PW91 predicts that hexagonal C<sub>2</sub>NbTa (space group No. 187) (-1.6% biaxial strain in the (0001) plane) has a cell volume per atom of 11.3 Å³ per atom.
DFT-LDA gives PbLaAlO4 (space group I4mm) a cell volume per atom of 12.5 Å³ per atom.
SevenNet-0 (machine-learned potential) gives cubic AgCoCuSn (space group No. 216) (at 2.5 GPa) a cell volume per atom of 15.2 Å³ per atom.
WC predicts that rhombohedral GaIn<sub>3</sub>O<sub>8</sub>Zn<sub>2</sub> (space group No. 166) has a cell volume per atom of 12.3 Å³ per atom.
GGA-PBEsol gives hexagonal FeS (space group No. 194) (at 2 GPa) (remark: doubtful) a cell volume per atom of 11.6 Å³ per atom. In experiments on FeS (P-62c) at ambient pressure, the volume is 15.09 Å³/atom (diffraction).
GGA-PBEsol predicts that CoCu (space group P63/mmc) has a cell volume per atom of 10.9 Å³ per atom.
PBEsol+D3(BJ) predicts that zinc-blende OZn has a cell volume per atom of 11.6 Å³ per atom. When OZn (P63mc) is measured, the volume is 11.90 Å³/atom (293 K, diffraction).
PBE+D3(BJ) gives rock-salt MgSe a cell volume per atom of 19.9 Å³ per atom.
GGA-PBE predicts that rhombohedral Al<sub>2</sub>BaO<sub>6</sub>Zr (space group No. 155) (at 6 GPa) has a cell volume per atom of 10.8 Å³ per atom.
r²SCAN predicts that tetragonal C<sub>2</sub>TaW (space group No. 123) has a cell volume per atom of 10.7 Å³ per atom.
PBE+D3(BJ) gives cubic CsF<sub>3</sub>Pb a cell volume per atom of 23.5 Å³ per atom. In the lab, it shows a volume of 22.12 Å³/atom (diffraction).
rSCAN predicts that rock-salt NSc has a cell volume per atom of 11.4 Å³ per atom. As measured, it has a volume of 11.46 Å³/atom (diffraction).